Computed values

Within DFT-PBE, CdCuSi [P6<sub>3</sub>/mmc, No. 194] is found to have a volume of 17.3 Å³/atom.
Hf<sub>4</sub>CN<sub>3</sub> [Pm-3m, No. 221] was studied in DFT-PBEsol, where its compression modulus equals 283 GPa.
ordered In<sub>0.5</sub>Al<sub>0.5</sub>P [P-4m2, No. 115] was studied in DFT (LDA), where its calculated minimum vertical band gap equals 1.656 eV. In the lab, In0.5Al0.5P (alloy, F-43m) shows a smallest direct gap of 2.69 eV (film, 5 K).
Within DFT-PBEsol, chalcopyrite NaPN<sub>2</sub> [I-42d, No. 122] is found to have a volume of 10.9 Å³/atom. Experiment gives NaPN2 (I-42d) a volume of 10.78 Å³/atom (diffraction).
Within PBE0@PBE, CdGeN<sub>2</sub> [R-3m, No. 166] (on the lattice of ZnGeN2) is found to have a calculated minimum vertical band gap of 3.507 eV.
Within mBJ, zinc blende GaSb is found to have a calculated E<sub>gap</sub> of 0.89 eV. Experimentally, it has a band gap of 0.67 eV (direct).
Within MS2, ordered Sc<sub>0.5</sub>In<sub>0.5</sub>N [P4/mmm, No. 123] is found to have a volume of 12.0 Å³/atom.
TiNbAl<sub>2</sub> [I-4m2, No. 119] was studied in DFT-PBEsol (remark: without LO-TO splitting), where its highest phonon wavenumber at q = 0 (without LO–TO splitting) equals 354 1/cm.
H<sub>2</sub>CdO<sub>2</sub> [P-3m1, No. 164] (-1.6% biaxial strain in the (0001) plane) was studied in PBE+D3(BJ), where its CBM effective mass equals 0.32 m₀.
Within MACE-MPA-0 (machine-learned potential), InBNSb [R3m, No. 160] is found to have an arithmetic mean of the Voigt and Reuss shear moduli of 22.06 GPa, an E<sub>VRH</sub> of 59.12 GPa, an elastic stiffness c11 of 88.77 GPa, an elastic stiffness c12 of 44.07 GPa, an elastic stiffness c13 of 41.95 GPa and an elastic stiffness c33 of 125.9 GPa.
CsRbPdC<sub>2</sub> [P3m1, No. 156] was studied in PET-OMAD-S (machine-learned potential), where its compression modulus equals 33 GPa.
NaSbF<sub>6</sub> [Fm-3m, No. 225] (at 1.5 GPa) was studied in DFT (LDA), where its CBM effective mass equals 0.82 m₀.
Within PBE+SOC, ordered In<sub>0.5</sub>Ga<sub>0.5</sub>P [P4/mmm, No. 123] (remark: doubtful) is found to have an average v<sub>F</sub> of 6.533 10⁵ m/s.
Within DFT-PBE, AuSn<sub>2</sub> [Fm-3m, No. 225] is found to have a density of electronic states g(E) within roughly 0.2 eV on either side of the Fermi level of 0.565 states/eV per atom and an average v<sub>F</sub> of 9.361 10⁵ m/s.
Within DFT-r2SCAN, rock-salt CaO [Fm-3m] (at 4 GPa) is found to have a CBM effective mass of 0.55 m₀. Measurements on CaO (phase not stated) at ambient pressure find an electron mass of 0.68 m_e (700 to 800 K, polaron, Hall mobility).
α-Li<sub>2</sub>O (+0.75% shear strain between [001] and [110]) was studied in DFT-PBEsol (remark: doubtful), where its average lattice thermal conductivity at room temperature equals 19.31 W/(m K) and its direction-averaged lattice contribution to the thermal conductivity at room temperature with every element isotopically pure equals 19.88 W/(m K).